GaBP$_2$ (R3m, rhombohedral), ε$_{biax}$ = +1.6% in the (0001) plane; PET-OMat-S (machine-learned potential); lowest optical phonon at the zone centre (negative if imaginary) 127.7 cm⁻¹
YSc$_6$InN$_8$ (C2/m, monoclinic), under uniaxial strain of +0.8% in the [001] direction; SevenNet-0 (machine-learned potential); volume 12.2 Å³/atom
ordered Si$_{0.5}$Ge$_{0.5}$ (Pmma, orthorhombic); GFN1-xTB (tight binding); bulk modulus 77 GPa
BaGe$_6$N$_8$ (Imm2, orthorhombic); DFT (PBEsol); mean electron mass 0.77 m_e
TiTaAl$_6$ (C2/m, monoclinic); PET-OMat-S (machine-learned potential) (remark: without LO-TO splitting); top optical phonon 342 cm-1
bcc Fe (Im-3m, cubic); DFT (PBEsol); volume 10.9 Å³/atom; vs experimental value: volume 11.70 Å³/atom (8 K, diffraction)
Ta$_4$NbWCN$_5$ (Pm, monoclinic), +2.25% strain along the [010] axis, no transverse cell relaxation; BLYP; density of states within about 0.4 eV of the Fermi level 0.163 states/eV per atom
CdZnSi2O6 (R3), +3% biaxial strain in the (0001) plane; DFT (PBEsol); mean electron mass 0.28 m_e
Cd$_3$F$_2$Br$_2$Cl$_2$ (Fmmm, orthorhombic), +2% strain along the [010] axis, no transverse cell relaxation; DFT (PBEsol); energy relative to the unstrained cell 1.652 meV/atom; uniaxial stress, positive in tension 0.907 GPa
Hf$_2$ZrS$_6$ (C2/m, monoclinic), ε$_{biax}$ = -4.5% in the (001) plane; PET-OMat-S+D3(BJ) (machine-learned potential); volume 20.4 Å³/atom
ZrC (P6$_3$mc, hexagonal), ε$_{biax}$ = -3% in the (0001) plane; PET-MAD-S 1.6 (machine-learned potential); volume 16.0 Å³/atom; vs experimental value: unstrained ZrC (Fm-3m): volume 12.98 Å³/atom (298 K, diffraction)
KScO$_2$ (R-3m, rhombohedral), under uniaxial strain of +1.5% in the [1-100] direction; DFT (PBEsol); volume 13.6 Å³/atom
B6O (R-3m); BLYP; mean electron mass 0.36 m_e
ordered Mg$_{0.5}$Zn$_{0.5}$O (Cm, monoclinic), under uniaxial strain of +1.5% in the [100] direction; rigid-ion Morse (force field); volume 11.9 Å³/atom
CoNi$_6$Cu (P4/mmm, tetragonal), under uniaxial strain of -1.6% in the [001] direction; optB88-vdW; net moment 0.61 μB/atom
W$_4$SSe$_6$Te (Cm, monoclinic), ε$_{biax}$ = -2.25% in the (100) plane; r2SCAN+D3(BJ); volume 20.1 Å³/atom
Mg3HgF8 (C2/m); WC; shear modulus (Hill average) 32.80 GPa; Young's modulus (Hill average) 85.56 GPa
Hf3P4 (I-43d); PET-OMat-S (machine-learned potential); shear modulus (Hill average) 61.09 GPa; Young's modulus (Hill average) 158.7 GPa; elastic constant C11 219.1 GPa; elastic constant C12 87.60 GPa; elastic constant C44 58.18 GPa; Poisson's ratio (Hill average) 0.299
VS2 (P-3m1), on the lattice of HfS2; DFT (LDA); lowest optical phonon at the zone centre (negative if imaginary) -187.5 cm⁻¹
BiTlCo$_2$O$_6$ (P4mm, tetragonal); DFT (r2SCAN); largest spin moment on one atom 2.840 μB
BaPbSn$_2$O$_6$ (P4/mmm, tetragonal), under an applied pressure of 5 GPa; HSE06@PBE; calculated band gap 3.26 eV
AgCo$_2$Sn (Pmm2, orthorhombic); MACE-MPA-0 (machine-learned potential); shear modulus (Hill average) 32.63 GPa; Young's modulus (Hill average) 88.08 GPa
orthorhombic In6Fe6Er (No. 71); DFT (PBE); lattice constant a 5.311 Å; lattice constant b 9.183 Å; lattice constant c 9.272 Å
Na3OCl (Pm-3m), +1% biaxial strain in the (001) plane; DFT (LDA); calculated smallest direct gap 2.097 eV